RuSi in Cmcm by r2SCAN+rVV10 => computed band-gap energy 0.0 eV [experiment: RuSi (P213): band gap 0.31 eV (activated resistivity)]
Rb2NaGdH6 in Fm-3m by hybrid DFT (HSE06) => computed band-gap energy 3.6 eV
WMn4Sb4 in I4/m by DFT (r2SCAN) => computed band-gap energy 0.0 eV
Ce3CmO8 in Pm-3m by hybrid DFT (HSE06) => computed band-gap energy 1.7 eV
AgPt3O4 in Pm-3n by DFT (r2SCAN) => computed band-gap energy 0.0 eV
In8Ga24BiP31 in P1 by r2SCANh => computed band-gap energy 2.1 eV
Bi4Ti9O18 in P-1 by DFT (PBEsol) => computed band-gap energy 0.0 eV
Sr3YbO4 in Pm-3m by hybrid DFT (HSE06) => computed band-gap energy 1.7 eV
CdBe4Te5 in Imm2 by DD-RSH-CAM with spin-orbit coupling => computed band-gap energy 2.4 eV
Ca2P2O7·H2O in P21/c by DFT (r2SCAN) => computed band-gap energy 6.0 eV
Co(H2PO2)Cl·H2O in Pbca by r2SCAN+U+rVV10 => computed band-gap energy 3.7 eV
LiNbO3-type ZnGeO3 in R3c by hybrid DFT (HSE06) => computed band-gap energy 3.7 eV